Calculated properties

Within DFT-PBEsol, YScSn6 (No. 123) is found to have a volume of 24 Å³ per atom.
SnGe2SSe5 (Cm) (+0.8% biaxial strain in the (001) plane) was studied in PET-OMat-S+D3(BJ) (machine-learned potential), where its energy relative to the unstrained cell equals 1.189 meV/atom and its mean in-plane stress, positive in tension equals 0.986 GPa.
montroydite (HgO) (Pnma) (-1.5% uniaxial strain along [100]) was studied in rev-vdW-DF2, where its energy relative to the unstrained cell equals 0.990 meV/atom and its uniaxial stress, positive in tension equals -1.241 GPa.
ordered Mg0.25Zn0.75S0.25Te0.75 (No. 38) (under uniaxial strain of -1% in the [100] direction) was studied in DFT-HSE06, where its calculated band gap equals 1.4 eV.
cubic Laves phase Au2Pb (biaxial ε∥ = -1.5%, (001) plane) was studied in DFT-r2SCAN, where its energy relative to the unstrained cell equals 3.424 meV/atom and its mean in-plane stress, positive in tension equals -1.451 GPa.
Within MACE-MPA-0 (machine-learned potential), CaNiF6 (No. 148) (biaxial ε∥ = +1.2%, (11-20) plane) is found to have a volume of 15 Å³ per atom.
Within DFT-PBEsol, CoNiAlSi2 (No. 8) is found to have a volume of 12 Å³ per atom.
Within DFT-PBEsol, BaPb3 (No. 166) is found to have a density of states within about 0.4 eV of the Fermi level of 0.489 states/eV per atom.
Within DFT (LDA), TaIrCoZn (No. 216) is found to have a density of states within about 0.2 eV of the Fermi level of 0.699 states/eV per atom, a mean Fermi velocity of 2.893 10⁵ m/s, a spin polarisation near the Fermi level of -7.22 % and a largest spin moment on one atom of 0.544 μB.
MoCoGaC (No. 164) was studied in RPA@r2SCAN, where its energy of formation equals 0.0 eV per atom.
IrMn7 (No. 225) (under uniaxial strain of +0.5% in the [001] direction) was studied in DFT-r2SCAN, where its net moment equals 3.5 μB per atom.
TaMo2BC (Pmc21) was studied in DFT-PBEsol, where its volume equals 11 Å³ per atom.
Within DFT-r2SCAN, HfAgZn6 (No. 123) is found to have a density of states within about 0.2 eV of the Fermi level of 0.290 states/eV per atom.
ZrRu2N (P4/nmm) (on the lattice of ZrNb2N) was studied in DFT-r2SCAN, where its net moment equals 0.4 μB per atom.
Cu2Se (No. 224) was studied in DFT-PBEsol, where its volume equals 23 Å³ per atom. Experiment gives Cu2Se (F-43m) a volume of 16.60 Å³/atom (diffraction).
LuPdAl (No. 62) was studied in PBEsol+DMFT, where its largest lasting moment of a d shell in the paramagnet equals 0.000 μB, its largest instantaneous moment of a d shell equals 0.767 μB and its mass enhancement of the quasiparticles equals 1.004.
TaRuFeIn (No. 216) was studied in MACE-MPA-0 (machine-learned potential), where its shear modulus (Hill average) equals 96.73 GPa, its Young's modulus (Hill average) equals 252.0 GPa, its elastic constant C11 equals 319.8 GPa, its elastic constant C12 equals 159.1 GPa, its elastic constant C44 equals 109.5 GPa and its Poisson's ratio (Hill average) equals 0.302.
AuZn5 (No. 65) was studied in RPA@r2SCAN, where its energy of formation equals -0.1 eV per atom.
Zn6SSe4Te (No. 156) was studied in Stillinger-Weber (force field), where its shear modulus (Hill average) equals 33.23 GPa, its Young's modulus (Hill average) equals 87.55 GPa, its elastic constant C11 equals 138.4 GPa, its elastic constant C12 equals 65.21 GPa, its elastic constant C13 equals 50.22 GPa and its elastic constant C33 equals 116.3 GPa.
Within MACE-MPA-0 (machine-learned potential), Pd5Pt (No. 189) is found to have an elastic constant C44 of 40.24 GPa, a Poisson's ratio (Hill average) of 0.364, a longitudinal speed of sound in a polycrystal of 4.135 km/s, a transverse speed of sound in a polycrystal of 1.913 km/s and an elastic Debye temperature of 257.0 K.
CoPt4 (No. 139) was studied in PBEsol+DMFT, where its largest lasting moment of a d shell in the paramagnet equals 1.345 μB, its largest instantaneous moment of a d shell equals 1.814 μB and its mass enhancement of the quasiparticles equals 2.063.
Within vdW-DF-cx, GeF4 (No. 15) (biaxial ε∥ = +2%, (010) plane) is found to have a volume of 14 Å³ per atom. When unstrained GeF4 (I-43m) is measured, the volume is 16.50 Å³/atom (diffraction).
Co3Ga (No. 139) (in the Rh3Ga lattice) was studied in DFT-r2SCAN, where its density of states within about 0.2 eV of the Fermi level equals 0.627 states/eV per atom, its mean Fermi velocity equals 3.650 10⁵ m/s, its spin polarisation near the Fermi level equals -45.81 % and its largest spin moment on one atom equals 1.849 μB.
Within rev-vdW-DF2, SbNO2F6 (No. 65) (pressurized to 8 GPa) is found to have a median energy of the optical transitions of 9.601 eV.